Calculations on ordered Ge0.125Si0.875 [P-4m2] (under biaxial strain of -1% in the (001) plane) with PBE yield a strain normal to the (001) plane of 0.739 %. With r²SCAN, we obtain for Zn3SSe2 [I-4m2] (-3% strain applied along the [001] axis) (remark: without LO-TO splitting) a top optical phonon of 298 cm-1. With HSE06@PBE, we obtain for ordered In0.5Ga0.5S [P3m1] a calculated band gap of 1.83 eV. With LDA, we obtain for MgCdZn2O4 [P3m1] (P3m1 ordering, 10% unlike pairs) an energy of formation of -1.74 eV/atom. With PBE+D3(BJ), we obtain for VSnSe2S2 [P3m1] (-1.5% uniaxial strain along [1-100]) a lattice constant a of 3.520 Å, a lattice constant c of 11.61 Å, a density of 5.171 g/cm³, a mean distance to the nearest neighbour of 2.506 Å, a shortest distance from V to its first shell of neighbours of 2.381 Å and a longest distance from V to its first shell of neighbours of 2.566 Å. With SevenNet-0 (machine-learned potential), we obtain for ordered Cd0.5Zn0.5S [P3m1] (P3m1 ordering, 12% unlike pairs) a volume of 23.1 Å³/atom. With rev-vdW-DF2, we obtain for mercurous iodide [Fm-3m] a volume of 33.6 Å³/atom. In experiments on HgI (I4/mmm), the volume is 35.39 Å³/atom (diffraction). Calculations on Hf2Pt2S7Se [Cm] with HSE06@PBE yield a calculated smallest direct gap of 1.582 eV. With PET-OMat-S (machine-learned potential), we obtain for CuMnSb [I-4m2] (+1% uniaxial strain along [110]) a volume of 19.0 Å³/atom. Calculations on ordered Ge0.25Si0.75 [P-4m2] (under biaxial strain of -1.5% in the (100) plane) with LDA yield a calculated band gap of 0.19 eV. With PET-OMat-S (machine-learned potential), we obtain for SnHfGe2 [P-4m2] a shear modulus (Hill average) of 6.57 GPa, a Young's modulus (Hill average) of 18.91 GPa, an elastic constant C11 of 65.84 GPa, an elastic constant C12 of 40.36 GPa, an elastic constant C13 of 48.46 GPa and an elastic constant C33 of 72.28 GPa. With PBEsol, we obtain for CaCN2 [R-3m] a volume of 14.3 Å³/atom. When it is measured, the volume is 14.54 Å³/atom (diffraction).